First-principles data

## MnCoNiF$_6$ (space group P4$_2$nm, No. 102)
PBE+U results
magnetic moment per atom: 0.00 μ_B/atom

## LiCrRu2 (space group Fm-3m), +1% biaxial strain in the (001) plane
GGA-PBE results
remark: without LO-TO splitting
highest optical phonon frequency at Γ: 497 cm-1

## Al$_2$B$_2$N$_3$P (space group Pmm2, No. 25)
SCAN results
remark: doubtful: it includes the strain energy of another functional's geometry
ΔE$_f$: -0.54 eV/atom

## K4PCl (space group R-3m)
PET-OMAD-S (machine-learned potential) results
ΔE$_f$: -0.75 eV/atom

## cubic SnO$_2$ (space group Pa$\bar{3}$, No. 205)
GGA-PBE results
mean atomic volume: 11.5 Å^3/atom
expt.: SnO2 (P42/mnm): volume 11.91 Å³/atom (diffraction)

## Sb$_2$Se$_2$Te (space group R$\bar{3}$m, No. 166), (0001) plane strained biaxially by +2%, remaining dimensions unchanged
PBE+D3(BJ) results
⟨d$_{NN}$⟩: 2.905 angstrom
shortest center-to-vertex distance in the Se coordination polyhedron: 2.841 angstrom
distance from Se to its farthest first-shell neighbor: 2.841 angstrom

## BiNi (space group P63/mmc), on the lattice of BiPd
GGA-PBEsol results
magnetic moment per atom: 0.00 μ_B/atom

## HfZr$_2$CN$_2$ (space group I4mm, No. 107)
GGA-PBE results
ρλ along the c-axis: 19.03 10⁻¹⁶ Ω m²

## ZrPtSe$_4$ (space group P2/c, No. 13), (100) plane strained biaxially by +1%, remaining dimensions unchanged
HSE06@PBE results
calculated E$_g$: 0.83 eV

## Dy$_3$Mn$_2$Co$_9$B$_4$ (space group P6/mmm, No. 191)
GGA-PBE results
mean atomic volume: 12.0 Å^3/atom

## ordered In$_{0.5}$Al$_{0.5}$N (space group Cm, No. 8), +3% [100] uniaxial strain, lateral dimensions fixed
DFT-LDA results
effective mass of electrons: 0.17 m_e

## AuAl (space group Cmmm, No. 65)
r²SCAN results
calculated density: 11.02 g/cm3
⟨d$_{NN}$⟩: 2.643 angstrom
a-axis length: 4.471 angstrom
cell parameter along the b axis: 5.356 angstrom
c-axis lattice parameter: 2.819 angstrom
average distance from the Al site to its 10 nearest neighbors: 2.831 angstrom
expt.: AuAl (monoclinic B31, P21/m): density 10.7 g/cm³

## IrRhNiAl$_3$ (space group P3m1, No. 156)
MACE-MPA-0 (machine-learned potential) results
frequency of the lowest Γ-point optical mode (negative values denote imaginary frequencies): 131.6 cm-1

## ordered GeS$_{0.5}$Te$_{0.5}$ (space group Cm, No. 8), -1% equibiaxial strain in (100)
HSE06@PBE results
calculated E$_g$: 0.79 eV

## CrNbO$_4$ (space group Cmmm, No. 65), opposite spins on successive (010) layers
GGA-PBE results
magnetic moment per atom: 0.00 μ_B/atom

## alpha-quartz SiO$_2$, -1.2% equibiaxial strain in (0001)
PW91 results
strain-induced change in total energy: 0.772 meV/atom
avg. in-plane stress (+ = tension): -0.890 GPa

## ordered Sn$_{0.2}$Ge$_{0.8}$Se$_{0.2}$Te$_{0.8}$ (space group Cm, No. 8), -1% equibiaxial strain in (010)
GGA-PBEsol results
strain-induced change in total energy: 1.737 meV/atom
avg. in-plane stress (+ = tension): -1.026 GPa

## EuSn$_3$ (space group P4/mmm, No. 123)
GGA-PBEsol results
ΔE$_f$: -0.61 eV/atom
expt.: EuSn3 (AuCu3 type, Pm-3m): formation enthalpy -50.48 kcal/mol

## Al5AsSb4 (space group R3m)
GGA-PBEsol results
effective mass of electrons: 0.11 m_e

## 3C-SiC (space group F-43m), -1% biaxial strain in the (001) plane
GGA-PBE results
frequency of the lowest Γ-point optical mode (negative values denote imaginary frequencies): 785.5 cm-1
mean high-frequency relative permittivity: 6.969
long-wavelength index of refraction (isotropic average): 2.640
Δn (n$_e$ − n$_o$): 0.013
expt.: unstrained SiC (3C, F-43m): electronic permittivity 6.52 (300 K); unstrained SiC (phase not stated): size of the birefringence 0.043 (visible); unstrained SiC (β, F-43m): refractive index 2.647 (at 589 nm)

## Ag2TeO3 (space group C2/m)
HSE06@PBE results
calculated E$_g$: 2.39 eV

## Ba$_3$Sc$_2$O$_5$F$_2$ (space group I4/mmm, No. 139)
SevenNet-0 (machine-learned potential) results
frequency of the lowest Γ-point optical mode (negative values denote imaginary frequencies): 38.68 cm-1

## Zr$_2$N$_2$S (space group P6$_3$/mmc, No. 194), [1$\bar{1}$00] axis strained uniaxially by +3%
DFT-LDA results
mean strain normal to the load axis: -0.971 %

## ordered Si$_{0.5}$Ge$_{0.5}$ (space group I2$_1$2$_1$2$_1$, No. 24)
GFN1-xTB (tight binding) results
mean atomic volume: 23.1 Å^3/atom

## Fe$_7$Pt (space group Cmmm, No. 65)
GGA-PBEsol results
calculated density: 10.26 g/cm3
⟨d$_{NN}$⟩: 2.456 angstrom
a-axis length: 5.768 angstrom
cell parameter along the b axis: 8.137 angstrom
c-axis lattice parameter: 4.040 angstrom
average distance from the Pt site to its 8 nearest neighbors: 2.514 angstrom

## ZrSi$_5$C$_6$ (space group P3m1, No. 156)
PET-OMat-S (machine-learned potential) results
ΔE$_f$: -0.13 eV/atom

## VMo$_3$C$_2$ (space group Pc, No. 7), -2% equibiaxial strain in (001)
GGA-PBEsol results
a-axis length: 4.558 angstrom
cell parameter along the b axis: 5.828 angstrom
c-axis lattice parameter: 5.221 angstrom
calculated density: 8.690 g/cm3
⟨d$_{NN}$⟩: 2.037 angstrom
shortest center-to-vertex distance in the Mo coordination polyhedron: 2.053 angstrom

## Sr3HfRuO7 (space group I4mm)
MACE-MPA-0 (machine-learned potential) results
mean atomic volume: 14.3 Å^3/atom

## PbSi$_2$N$_4$ (space group P2$_1$/m, No. 11)
GGA-PBEsol results
calculated density: 5.847 g/cm3
⟨d$_{NN}$⟩: 1.783 angstrom
a-axis length: 8.087 angstrom
cell parameter along the b axis: 3.084 angstrom
c-axis lattice parameter: 8.308 angstrom
lattice angle β of the conventional cell: 118.9 degrees

## NiMn (space group R$\bar{3}$m, No. 166)
DFT-LDA results
a-axis length: 2.400 angstrom
c-axis lattice parameter: 12.04 angstrom
calculated density: 9.425 g/cm3
⟨d$_{NN}$⟩: 2.400 angstrom
shortest center-to-vertex distance in the Mn coordination polyhedron: 2.400 angstrom
distance from Mn to its farthest first-shell neighbor: 2.439 angstrom

## hcp Cu, at 6 GPa
EAM (force field) results
remark: without LO-TO splitting
highest optical phonon frequency at Γ: 260 cm-1

## ordered Sn$_{0.25}$Si$_{1.75}$GeC (space group P3m1, No. 156)
PET-OMat-S (machine-learned potential) results
mean atomic volume: 16.4 Å^3/atom